Computed values

AgAl4 [No. 166] by HSE -> volume per atom 16.5 Å3/atom
LaTi2CoIr [No. 63] by r²SCAN -> volume per atom 18.8 Å3/atom
GeSb2Se4 [No. 166], under uniaxial strain of -1.5% in the [0001] direction by DFT-LDA -> volume per atom 24.1 Å3/atom
beta-As2Te3 [R-3m] by rVV10 -> volume per atom 29.5 Å3/atom; vs expt.: As2Te3 (C2/m): volume 28.47 Å³/atom (diffraction)
Sn2GeSi [P3m1], +0.75% biaxial strain in the (11-20) plane by mBEEF -> volume per atom 28.1 Å3/atom
ScSb3Se3Te3 [Pm] by r2SCAN+rVV10+SOC -> volume per atom 29.6 Å3/atom
Si3Ge7 [No. 160], under biaxial strain of +2% in the (0001) plane by HSE -> volume per atom 22.8 Å3/atom
NaAlS2 [No. 164] by DFT-LDA -> volume per atom 17.2 Å3/atom
Zr3NiO [No. 63], under biaxial strain of +1% in the (001) plane by HISS -> volume per atom 16.1 Å3/atom
GaBN2 [No. 115] by B3LYP -> volume per atom 8.5 Å3/atom
BiSBr [No. 156] by PET-OMat-S+D3(BJ) (machine-learned potential) -> volume per atom 29.6 Å3/atom; vs expt.: BiSBr (Pnma): volume 26.00 Å³/atom (diffraction)
In2Ga3NAs4 [No. 160] by SOGGA -> volume per atom 21.9 Å3/atom
Ti4PtAg [P4/mmm] by r²SCAN -> volume per atom 16.6 Å3/atom
Rb2TiBr4I2 [No. 12] by HSE -> volume per atom 37.8 Å3/atom
Ti5Co [No. 123] by r²SCAN -> volume per atom 15.9 Å3/atom
anorpiment (As2S3) by r2SCAN+D3(BJ) -> volume per atom 24.7 Å3/atom; vs expt.: volume 24.42 Å³/atom (diffraction)